Computed values

tetragonal ordered Mg0.5Zn0.5O [P-4m2, tetragonal], +3.6% shear strain between [110] and [001] by PBEsol → elastic strain energy 3.353 meV per atom, σ_shear 2.547 GPa
wurtzite gallium(III) antimonide by LDA → volume per atom 27.7 Å^3/atom
MgPb [Pmma], -1.5% biaxial strain in the (001) plane by PBE (remark: doubtful: the cells may differ in a second way, such as a distortion that only some of them made, so their differences needn't come from the stated change) → lowest optical-branch frequency at the BZ center (negative for an imaginary mode) 28.59 cm-1
rhombohedral BiMn2SbO6 [R3, rhombohedral] by r²SCAN (remark: doubtful: it includes the strain energy of another functional's geometry) → formation energy from the elements -1.70 eV atom⁻¹
brannerite-type zinc metavanadate by r²SCAN → lattice parameter along the a axis 9.260 Å, unit-cell parameter b 3.495 Å, length of lattice vector c 6.574 Å, mass per unit volume 4.431 g/cm^3, ⟨dNN⟩ 1.746 Å, cell angle beta (conventional cell) 112.0 °; vs lab value: a = 9.265, b = 3.524, c = 6.589 Å (monoclinic ambient phase, 300 K, powder XRD, on the paper's own axes); ZnV2O6 (C2): density = 4.38 g/cm³ (single crystal, X-ray density)
monoclinic Hf2WVO8 [C2/m, monoclinic], -3% biaxial strain in the (001) plane by PBEsol → total magnetic moment per atom 0.23 Bohr magnetons per atom
Nb2W2SSe7 [Pm], -2% biaxial strain in the (001) plane by PBE → calculated E_gap 0.00 eV
Al2O3 [P-3m1] by PBE0 → calculated smallest valence-to-conduction band gap at the same k-point 7.245 eV; vs lab value: Al2O3 (alpha (corundum), R-3c): optical gap = 8.7 eV (optical absorption)
tungsten(IV) selenide, 2D form by PBE → calculated smallest valence-to-conduction band gap at the same k-point 1.700 eV
monoclinic LaScTa2O8 [Cm, monoclinic] by PBEsol (remark: doubtful) → directionally averaged hole effective mass (harmonic mean) 4.227 m₀
Hf2CN [C2/m] by PBE → near-Fermi-level density of states (DOS, window half-width ≈ 0.4 eV) 0.205 states/eV per atom
rhombohedral LiF2H [R-3m, rhombohedral], -1% biaxial strain in the (0001) plane by PBE → elastic strain energy 0.937 meV per atom, mean in-plane stress σ∥ (positive = tensile) -0.857 GPa
tetragonal CoNi3 [I4/mmm, tetragonal], +3% uniaxial strain along [001] by r²SCAN → near-Fermi-level density of states (DOS, window half-width ≈ 0.2 eV) 1.131 states/eV per atom, mean Fermi speed 2.904 10⁵ m/s, spin polarisation in the vicinity of the Fermi level -75.71 %, max. atomic spin moment ms 1.943 μ_B; vs lab value: unstrained CoNi3 (alloy, Fm-3m): ordered moment = 1.9 μB (for Co, neutron diffuse scattering)
rhombohedral MgAl2SnO6 [R32, rhombohedral], at 12 GPa by PBEsol → directionally averaged hole effective mass (harmonic mean) 0.682 m₀
RuPdNi2Ge4 [Pm] by PET-OMat-S (machine-learned potential) → B0 136 GPa
orthorhombic aluminium thiophosphate [I222, orthorhombic] by PBE+D3(BJ) → formation energy from the elements -0.65 eV atom⁻¹
rhombohedral ordered KCl0.75Br0.25 [R-3m, rhombohedral], +2% biaxial strain in the (0001) plane by PET-MAD-S 1.6 (machine-learned potential) → volume per atom 32.9 Å^3/atom
Li2GeO3 [Cmc21] by PBEsol → volume per atom 10.6 Å^3/atom; vs lab value: volume = 10.66 Å³/atom (diffraction)
C40 TiSi2 [P6222] by optB86b-vdW → near-Fermi-level density of states (DOS, window half-width ≈ 0.2 eV) 0.422 states/eV per atom
wurtzite mercury(II) sulfide by r²SCAN → lattice parameter along the a axis 4.201 Å, length of lattice vector c 6.855 Å, mass per unit volume 7.374 g/cm^3, ⟨dNN⟩ 2.569 Å; vs lab value: HgS (phase not stated): density = 8.1 g/cm³ (given as specific gravity)
hexagonal Pd6GeSi2 [P-6, hexagonal], -3% biaxial strain in the (0001) plane by PBE+D2 (remark: doubtful: the k-mesh, or the interpolation on it, may be too coarse) → near-Fermi-level density of states (DOS, window half-width ≈ 0.2 eV) 0.238 states/eV per atom
trigonal Sc3YIn2Ga3N9 [P31m, trigonal] by PBEsol → formation energy from the elements -0.89 eV atom⁻¹
Ge2SeTe, sheet, +3% biaxial strain in its plane by HSE06@PBE → calculated smallest valence-to-conduction band gap at the same k-point 1.226 eV
Co2Al13Sn [Amm2] by PBE → lattice parameter along the a axis 9.530 Å, unit-cell parameter b 5.653 Å, length of lattice vector c 9.591 Å, mass per unit volume 3.775 g/cm^3, ⟨dNN⟩ 2.628 Å
orthorhombic ordered W0.5Mo1.5N [Pmm2, orthorhombic] by r²SCAN → volume per atom 12.0 Å^3/atom
Ba2RuTaO6 [Fm-3m] by PBEsol → mass per unit volume 8.322 g/cm^3, ⟨dNN⟩ 2.165 Å, lattice parameter along the a axis 8.046 Å, average of the 6 shortest interatomic distances from the Ru site 2.033 Å
rhombohedral ordered K0.5Li0.5TaO3 [R32, rhombohedral], at 3 GPa by PBEsol → calculated smallest valence-to-conduction band gap at the same k-point 2.667 eV
monoclinic Na4Sb3Br3 [Cm, monoclinic] by PET-OMAD-S (machine-learned potential) → volume per atom 30.1 Å^3/atom
rhombohedral CuInC2O6 [R-3, rhombohedral], at 3 GPa by PBEsol → volume per atom 10.0 Å^3/atom
alpha-manganous sulfide [Fm-3m, cubic] by LDA (remark: not the ground state) → calculated E_gap 0.00 eV
monoclinic LaYSc2O6 [Pm, monoclinic], at 1.5 GPa by WC (remark: doubtful) → directionally averaged hole effective mass (harmonic mean) 2.250 m₀
rock-salt lithium chloride, +2% biaxial strain in the (110) plane, other dimensions held by LDA → lowest optical-branch frequency at the BZ center (negative for an imaginary mode) 184.0 cm-1